Simulation summary

r2SCAN with independent particles and HSE06's gap, at long wavelengths gives Ti₁₆Ge₈O₄₇Te in P1 (gap: HSE06, wavelength: 589, thickness: 500) a long-wave refractive index by independent particles of 1.73 and a long-wave birefringence by independent particles of 0.035.

r2SCAN+rVV10 predicts that PrNaTe₂ in R3̄m has a bulk modulus of 32 GPa.

r2SCAN+rVV10 gives WBa₂O₃F₄ in Cc a volume of 15.4 Å³ per atom. When it is measured, the volume is 15.59 Å³/atom (diffraction).

DFT-HSE06 gives Cu₂Si₂O₅ in P2/c a volume of 16.4 Å³ per atom.

r2SCAN+rVV10 predicts that Co₃TeO₈ in R3̄m has a calculated band gap of 0.00 eV.

r2SCAN+rVV10 predicts that Al₇O₂ in P3̄m1 has a formation energy of -1.15 eV per atom.

r2SCAN+rVV10 predicts that Cr₃Te₄ in P3̄m1 has a density of 6.40 g/cm³, an energy above competing phases of 49 meV/atom, a cohesive energy of 3.44 eV/atom and a states at Fermi level of 0.25 per eV per atom.

DFT-HSE06 gives Nb₃AgSe₆ in Cmc2₁ a calculated band gap of 0.00 eV.

r2SCAN+rVV10 gives the WBi₂O₆ (201̄) surface in C2/m a semilocal electron affinity of 4.64 eV and a semilocal ionisation energy of 6.99 eV.

DFT-r2SCAN predicts that the Al₇Ni₄Se₂ (0001) surface in P3̄m1 has a surface energy of 0.03 J/m².

DFT-r2SCAN predicts that Zr₈PtP₄Se₈ in R3̄m has a shear modulus of 36 GPa and a Young's modulus of 94 GPa.

RPBE predicts that the Ga₂Au₃Ni₆ (001) surface in P1̄ has an adsorption energy of COOH by RPBE of 0.22 eV, an adsorption energy of HCOO by RPBE of 0.07 eV and an adsorption energy of COOH less that of HCOO by RPBE of 0.15 eV.